Experiment gives Cu2ZnSnSe4 (I-42m) a volume of 22.93 Å³/atom (diffraction). PBE gives Cu2ZnSnSe4 [I-42m] a volume per atom of 24.0 Å^3/atom.
Experimentally, Nb2O5 (C2/c) has a volume of 11.91 Å³/atom (diffraction). LDA gives niobium pentoxide [Pmmn] a volume per atom of 13.6 Å^3/atom.
PBE+D3(BJ) gives AlB$_3$As$_4$ [Imm2] a volume per atom of 19.0 Å^3/atom.
In experiments on unstrained Bi2MnCa (P4/nmm), the volume is 28.05 Å³/atom (diffraction). PBEsol gives Bi$_2$MnCa [P4/nmm] (+2.4% biaxial strain in the (100) plane) a volume per atom of 26.8 Å^3/atom.
PBE+D3(BJ) predicts that Mo$_3$TaS$_6$Se$_2$ [Pm] has a volume per atom of 18.2 Å^3/atom.
PBE predicts that In$_3$ScO$_6$ [R3] (+0.8% biaxial strain in the (0001) plane) has a volume per atom of 13.0 Å^3/atom.
PET-OMat-S+D3(BJ) (machine-learned potential) gives HfSi$_2$O$_6$ [C222] a volume per atom of 17.0 Å^3/atom.
rigid-ion Morse (force field) predicts that ZnMgO$_2$ [Cm] (-2% uniaxial strain along [100]) has a volume per atom of 11.8 Å^3/atom.
PBEsol gives Al$_4$P$_2$AsSb [Pmm2] (at 3 GPa) a volume per atom of 22.2 Å^3/atom.
rev-vdW-DF2 predicts that Mo$_3$WTe$_8$ [Imm2] (+3.6% uniaxial strain along [001]) has a volume per atom of 25.9 Å^3/atom.
PBEsol gives InCo$_2$CuO$_4$ [C2/m] a volume per atom of 10.6 Å^3/atom.
In the lab, LiCuO (I4/mmm) at ambient pressure shows a volume of 11.50 Å³/atom (diffraction). MACE-MPA-0 (machine-learned potential) predicts that LiCuO [C2/c] (at 2.5 GPa) has a volume per atom of 11.6 Å^3/atom.
In the lab, unstrained ZnSe (P63mc) shows a volume of 22.39 Å³/atom (diffraction). Stillinger-Weber (force field) predicts that hexagonal zinc selenide (-1.2% biaxial strain in the (10-10) plane) has a volume per atom of 22.5 Å^3/atom.
PET-MAD-S 1.6+D3(BJ) (machine-learned potential) gives Bi$_2$ScSbTe$_6$ [R3m] (+1.2% biaxial strain in the (0001) plane) a volume per atom of 33.4 Å^3/atom.
MACE-MPA-0 (machine-learned potential) gives MoCrN$_2$ [P$\bar{3}$m1] a volume per atom of 9.3 Å^3/atom.
PET-MAD-S 1.6+D3(BJ) (machine-learned potential) predicts that Na$_3$H$_6$TaO$_7$ [R3] has a volume per atom of 9.5 Å^3/atom.
PBE predicts that PrTiFe11 [Imm2] has a volume per atom of 13.3 Å^3/atom.
MACE-MPA-0 (machine-learned potential) predicts that CsRbAg2F6 [I422] has a volume per atom of 18.1 Å^3/atom.
LDA predicts that SnGaN$_2$ [R$\bar{3}$m] (at 7.5 GPa) has a volume per atom of 11.3 Å^3/atom.
PBE predicts that VMoC$_2$ [Pmma] (+1.5% biaxial strain in the (010) plane) has a volume per atom of 10.2 Å^3/atom.
PBEsol+D3(BJ) predicts that Ga$_4$Te$_2$SeS [P3m1] has a volume per atom of 25.0 Å^3/atom.
GFN1-xTB (tight binding) predicts that Ga2AlP3 [Cmc21] (+2.4% biaxial strain in the (100) plane) has a volume per atom of 22.9 Å^3/atom.
rSCAN gives zinc-blende gallium bismuthide [F$\bar{4}$3m] a volume per atom of 32.0 Å^3/atom.
PBEsol predicts that TiHfSr$_3$O$_7$ [I4mm] (+1% biaxial strain in the (110) plane) has a volume per atom of 13.8 Å^3/atom.